DFT results

SrCu₂O₂ (space group #141), +2% equibiaxial strain in (001) by PBE => calculated band-gap energy 1.77 eV [experiment: unstrained SrCu2O2 (I41/amd): band gap = 3.3 eV (298 K)]
Y₂Ge₂Te₅ (space group #164) by LDA (remark: without LO-TO splitting) => top zone-centre optical mode 197 cm^-1
Pb2Si6C5Ge3 (space group P3m1) by rev-vdW-DF2 => ΔEf 0.35 eV per atom
Pd₂MnO₄ (space group #141) by r²SCAN => maximum spin magnetic moment on a single atom 4.300 μB
beta-brass (CuZn) (space group #221) by LDA => atomic volume 11.8 Å³/atom [experiment: volume = 12.77 Å³/atom (diffraction)]
Ta (space group Im-3m) by PBE => unit-cell parameter a 3.321 angstrom, D_calc 16.40 g/cm^3, average distance from each atom to its closest neighbor 2.876 angstrom, shortest distance between tantalum and a neighbouring atom 2.876 angstrom [experiment: a = 3.3 Å (bcc, bulk), density = 16.6 g/cm³ (cubic)]
CoPtAgAl (space group #216) by r²SCAN => mean carrier speed at the Fermi energy 8.108 10⁵ m/s, electron spin polarization in an energy window around EF -25.65 %
SnGeSi₄N₈ (space group #6) by PBE (remark: doubtful) => hole effective mass mh* harmonically averaged over directions 1.454 m_e
ordered Si₀.₅Ge₀.₄Sn₀.₁ (space group #160), under 4 GPa by r²SCAN => unit-cell parameter a 3.919 angstrom, length of lattice vector c 48.32 angstrom, D_calc 4.261 g/cm^3, average distance from each atom to its closest neighbor 2.380 angstrom, shortest bond length from Ge to its first coordination sphere 2.364 angstrom, distance from Ge to its farthest first-shell neighbor 2.508 angstrom
LaCu₂InO₄ (space group #12), +2% equibiaxial strain in (001) by PBEsol => calculated band-gap energy 0.90 eV
CoPt (space group #221) by PBE => total magnetic moment per atom 1.16 μ_B/atom [experiment: CoPt (P4/mmm): net moment = 1.2 μB/atom]
Li₂TaNbO₆ (space group #148), under uniaxial strain of +0.8% in the [0001] direction by MACE-MPA-0 (machine-learned potential) => elastic strain energy 0.437 meV/atom, stress along the uniaxial loading direction (positive for tension) 1.581 GPa
K3Ta2NbO9 (space group P4/mmm), +6.75% shear strain between [100] and [001] by SevenNet-l3i5 (machine-learned potential) (remark: without LO-TO splitting) => top zone-centre optical mode 784 cm^-1
Ge₂SnTiO₆ (space group #38) by HSEsol => calculated band-gap energy 2.46 eV
ordered InSe₀.₅S₀.₅ (space group #187), under biaxial strain of +3% in the (0001) plane, other dimensions fixed by PBE+D3(BJ) => average distance from each atom to its closest neighbor 2.624 angstrom, shortest bond length from In to its first coordination sphere 2.581 angstrom, distance from In to its farthest first-shell neighbor 2.811 angstrom
scheelite lutetium vanadate by PBEsol (remark: without LO-TO splitting) => top zone-centre optical mode 825 cm^-1 [experiment: highest zone-centre phonon = 830 cm⁻¹ (Raman)]